DFT results

LiCoCrO₃ (space group No. 12) was studied in r²SCAN+U, where its calculated density equals 5.10 g/cm³ and its energy relative to competing phases equals 22 meV/atom. Within r²SCAN+rVV10, Ag₂Cu₂O₃ (space group No. 141) is found to have a net spin moment of 0.00 μB/atom. Within r²SCAN+U, NiFe₂O₄ (NFO) (space group No. 2) is found to have an energy of the lowest non-ferromagnetic order relative to the ferromagnetic state of -184 meV per magnetic atom. Within r2SCAN, LiPt₂Cu (space group No. 65) is found to have a formation energy per atom of -0.38 eV per atom. Within r²SCAN+rVV10, CsHgCl₃ (space group No. 62) is found to have a volume of 30.4 A^3/atom. Experiment gives CsHgCl3 (P21/c) a volume of 31.11 Å³/atom (diffraction). CuFe₂O₄ (copper(II) ferrite) (space group No. 15) was studied in r²SCAN+rVV10, where its highest magnetic moment on any atom equals 3.76 Bohr magnetons, its μ_0M equals 0.16 T and its energy of the lowest non-ferromagnetic order relative to the ferromagnetic state equals -219 meV per magnetic atom. In experiments on CuFe2O4 (phase not stated), the saturation magnetisation is 0.17 T (saturation). Within r²SCAN+rVV10, KAsTeO6 (space group Imma) is found to have a formation energy per atom of -1.44 eV per atom. Within PBE, Lu₂S₃ (lutetium(III) sulfide) (space group No. 70) is found to have a bulk modulus B of 51 GPa. KOCN (space group Ima2) was studied in DD-r²SCANH, where its theoretical electronic band gap equals 8.86 eV. K₃La(AsO₄)₂ (space group No. 4) was studied in r2SCAN, where its formation energy per atom equals -2.23 eV per atom. K₄MgTe₃O₁₂ (space group No. 229) was studied in r2SCAN, where its net spin moment equals 0.00 μB/atom. Within G₀W₀@r²SCAN, KAgTa₂O₆ (space group No. 225) (start: r²SCAN) is found to have a lowest direct E_g^QP (G0W0 from r2SCAN) of 3.85 eV and an E_g,dir − E_g (G0W0 on r2SCAN) of 0.04 eV. Within PBE, Rh2Ga2Ge (space group P-4c2) is found to have a net spin moment of 0.00 μB/atom. Within PBE, YPt (space group No. 221) is found to have a formation energy per atom of -1.19 eV per atom. When YPt (phase not stated) is measured, the formation enthalpy is -208 kJ/mol (298 K, high temperature calorimetry). Li₃Ho₃Bi₄ (space group No. 220) was studied in PBE, where its formation energy per atom equals -0.54 eV per atom. Ir₃Sn₃Si₄ (space group No. 229) was studied in PBE, where its net spin moment equals 0.00 μB/atom. Within r2SCAN, Lu₃Cu₄Ge₄ (space group No. 71) is found to have a formation energy per atom of -0.64 eV per atom. Within r²SCAN+U, NiMnO₂(OH)₂ (space group No. 4) is found to have a formation energy per atom of -1.42 eV per atom. Within r²SCAN+rVV10, NdBr2F (space group P63/mmc) (remark: 4f moments left out) is found to have a net spin moment of 0.00 μB/atom. Within PBE, SrCuSn₂ (space group No. 63) is found to have a calculated density of 6.17 g/cm³, an energy relative to competing phases of -11 meV/atom, a cohesive energy per atom of 3.29 eV per atom and a total density of states (TDOS) at E_F of 0.37 per eV per atom. Within r²SCANh, LiBeBN₂ (space group No. 66) is found to have a theoretical electronic band gap of 4.81 eV. Within PBE, CaGe(BO₃)₂ (space group No. 148) is found to have a net spin moment of 0.00 μB/atom. K₂Se₂ (potassium diselenide) (space group No. 189) was studied in HSEsol, where its net spin moment equals 0.00 μB/atom. FeICl (space group No. 24) was studied in a study of an altermagnet's splitting in HSE06 (with r²SCAN+U's k-mesh correction) (remark: from a coarse k-mesh), where its HSE06 mean altermagnetic band splitting equals 0.053 eV. Within r²SCAN+rVV10, TlPt₂S₃ (space group No. 164) is found to have a calculated density of 8.98 g/cm³, an energy relative to competing phases of -34 meV/atom and a cohesive energy per atom of 4.50 eV per atom. RbCuO₂ (space group No. 63) was studied in r²SCAN+rVV10, where its bulk modulus B equals 40 GPa. Within r2SCAN, TlCdVO4 (space group R3) is found to have a calculated density of 5.13 g/cm³, an energy relative to competing phases of 52 meV/atom and a cohesive energy per atom of 4.60 eV per atom. YMnSnO (space group No. 11) was studied in r2SCAN, where its highest magnetic moment on any atom equals 3.95 Bohr magnetons, its μ_0M equals 0.00 T, its spin polarization ratio at the Fermi energy (absolute value) equals 0.0 % and its energy of the lowest non-ferromagnetic order relative to the ferromagnetic state equals -232 meV per magnetic atom. GeS (germanium monosulfide) (space group No. 63) was studied in PBE, where its volume equals 21.3 A^3/atom. When GeS (Pnma) is measured, the volume is 20.48 Å³/atom (diffraction). CsAuHg (space group No. 194) was studied in r2SCAN, where its calculated density equals 8.23 g/cm³, its cohesive energy per atom equals 1.84 eV per atom and its total density of states (TDOS) at E_F equals 0.242 per eV per atom. Gd₂AlSi₂ (space group No. 71) was studied in r2SCAN, where its formation energy per atom equals -0.72 eV per atom. Within RPBE against the same structure, La₂SeS₂ (space group No. 164) (compare: structure) is found to have a ΔE (RPBE) relative to the lower-lying structure in the trial report of -11 meV/atom.